When ZrPtO4 (space group I41md) is calculated with MS-B86bl, the average volume per atom is 12.1 A^3/atom.

We ran r2SCAN on Y2ZnAl (space group P4/mmm) and found that its average volume per atom is 23.0 A^3/atom.

When VCs2I3F (space group Immm) (uniaxial strain ε = +1% along [010]) is calculated with PBEsol, the average volume per atom is 35.1 A^3/atom.

We ran r2SCAN+D3(BJ) on SrGa2O4 (strontium gallate) (space group P21) and found that its average volume per atom is 14.3 A^3/atom. Experimentally, SrGa2O4 (P21/c) has a volume of 14.42 Å³/atom (diffraction).

We ran HSE06 on AlCuPdIr (space group F-43m) (uniaxial strain ε = -0.5% along [110]) and found that its average volume per atom is 13.3 A^3/atom.

We ran WC on ZnSe (space group P63/mmc) and found that its average volume per atom is 18.3 A^3/atom. In the lab, ZnSe (F-43m) shows a volume of 22.76 Å³/atom (diffraction).

We ran r2SCAN on Ag2Cu2Sn (space group I4mm) and found that its average volume per atom is 16.5 A^3/atom.

We ran PET-MAD-S 1.6 (machine-learned potential) on CsClF6 (space group R-3) and found that its average volume per atom is 16.9 A^3/atom.

When calcium titanate-type magnesium aluminium oxide is calculated with MACE-MPA-0 (machine-learned potential), the average volume per atom is 8.8 A^3/atom. Experiment gives MgAl2O4 (Fd-3m) a volume of 9.45 Å³/atom (diffraction).

When ScZrY2P2 (space group Immm) (+1.6% (001) biaxial strain) is calculated with PET-OMAD-S (machine-learned potential), the average volume per atom is 20.5 A^3/atom.

We ran PBEsol on AuLi5O4 (space group C2/m) and found that its average volume per atom is 10.1 A^3/atom.

When Al2InN3 (space group Imm2) is calculated with PET-MAD-S 1.6 (machine-learned potential), the average volume per atom is 11.9 A^3/atom.